{"formula": "orthorhombic ordered Na0.5Li0.5YCl4", "sg": "Cmmm", "xc": "DFT (r2SCAN)", "r2SCAN gap without the coupling [eV]": 4.37}
{"formula": "La4FeOS6", "sg": "P63mc", "xc": "DFT (r2SCAN)", "mean Bader basin volume (La) [Å³]": 20.1, "mean Bader basin volume (Fe) [Å³]": 11.9, "mean Bader basin volume (O) [Å³]": 13.2, "mean Bader basin volume (S) [Å³]": 26.7}
{"formula": "monoclinic MgRh2Zn8", "sg": "C2/m", "xc": "DFT (r2SCAN)", "calculated band gap [eV]": 0.0}
{"formula": "SrRuO3", "sg": "C2/m", "xc": "DFT (r2SCAN)", "elastic constant (C44) [GPa]": 64.5, "elastic constant (C55) [GPa]": 74.6, "elastic constant (C66) [GPa]": 57.7, "elastic constant (C15) [GPa]": -0.2, "elastic constant (C25) [GPa]": -7.7, "elastic constant (C35) [GPa]": 28.2}
{"formula": "rhombohedral As2Te3", "xc": "r²SCAN+rVV10", "bulk over shear modulus": 1.49, "longitudinal sound speed [km/s]": 3.19, "transverse sound speed [km/s]": 1.90, "mean sound speed [km/s]": 2.10, "Debye temperature [K]": 205, "minimum lattice thermal conductivity [W/(m K)]": 0.42, "expt.": "As2Te3 (C2/m): transverse speed of sound = 1 km/s (single crystal), Debye temperature = 179 K (polycrystal, calorimetric, low-temperature specific heat); As2Te3 (amorphous): longitudinal speed of sound = 1.6 km/s (295 K, stress wave across film thickness, picosecond pump-probe)"}
{"formula": "triclinic CrW2TeO12", "sg": "P1", "xc": "DFT (r2SCAN)", "field gradient Vzz (Cr) [×10²¹ V/m²]": 4.24, "field gradient's asymmetry (Cr)": 0.17, "quadrupole coupling size (Cr) [MHz]": 15.4, "highest NQR line (Cr) [MHz]": 7.73, "field gradient Vzz (Te) [×10²¹ V/m²]": -1.48, "field gradient's asymmetry (Te)": 0.58}
{"formula": "monoclinic Rb2CaNpO4", "sg": "P2/m", "xc": "r²SCAN+U", "nearest neighbours (Np–O) [Å]": 2.20, "nearest neighbours (Ca–O) [Å]": 2.41, "nearest neighbours (Rb–O) [Å]": 2.84}
{"formula": "LaMg2Zn2Sn2", "sg": "R-3m", "xc": "DFT (r2SCAN)", "shear modulus [GPa]": 29.6, "Young's modulus [GPa]": 75.6, "Poisson ratio": 0.28, "density [g/cm³]": 5.76, "hydrostatic bulk modulus [GPa]": 56.1, "universal anisotropy index": 2.3}
{"formula": "rhombohedral Na4U3RuN8", "sg": "R-3m", "xc": "DFT (r2SCAN)", "electrons per atom (filled shells, U 6d)": 1.9, "band centre from the valence band top (filled shells, U 6d) [eV]": -4.10, "electrons per atom (filled shells, U 5f)": 2.6, "band centre from the valence band top (filled shells, U 5f) [eV]": -2.44, "electrons per atom (filled shells, Ru 4d)": 6.7, "band centre from the valence band top (filled shells, Ru 4d) [eV]": -1.77}
{"formula": "tetragonal Ca2AuZn7", "sg": "P-4m2", "xc": "DFT (r2SCAN)", "field gradient Vzz (Ca) [×10²¹ V/m²]": 0.82, "field gradient's asymmetry (Ca)": 0.13, "quadrupole coupling size (Ca) [MHz]": 0.814, "highest NQR line (Ca) [MHz]": 0.174}
{"formula": "tetragonal Sc5PdAl4", "sg": "P4/mmm", "xc": "DFT (r2SCAN)", "mean Bader basin volume (Sc) [Å³]": 12.2, "mean Bader basin volume (Pd) [Å³]": 26.0, "mean Bader basin volume (Al) [Å³]": 25.6}
{"formula": "monoclinic CaRuSi2", "sg": "P21/m", "case": "99Ru Mössbauer spectrum", "xc": "DFT (r2SCAN)", "isomer shift against Ru metal (Ru) [mm/s]": -0.25, "quadrupole coupling (Ru) [mm/s]": 0.34, "field gradient Vzz (Ru) [×10²¹ V/m²]": 4.41, "field gradient's asymmetry (Ru)": 0.30}